CaScSb (I4/mmm) was studied in DFT-LDA, where its near-Fermi-level density of states (DOS, window half-width ≈ 0.2 eV) equals 1.195 states/eV per atom.
Within DFT-LDA, Hf2ZrCaO7 (C2, monoclinic) (-1% equibiaxial strain in (001)) is found to have a computed lowest direct bandgap of 4.593 eV.
Within DFT-LDA, GaCuSTe (I212121, orthorhombic) (remark: doubtful: the gap is so narrow that the bands may be inverted) is found to have a harmonic average of the effective mass of holes over crystal directions of 0.129 m₀.
Experiment gives unstrained Nb3Si (Pm-3m) a volume of 18.79 Å³/atom (diffraction). A15 Nb3Si (Pm-3n) (+0.5% uniaxial strain along [110]) was studied in PET-MAD-S 1.6 (machine-learned potential), where its cell volume per atom equals 17 Å^3/atom.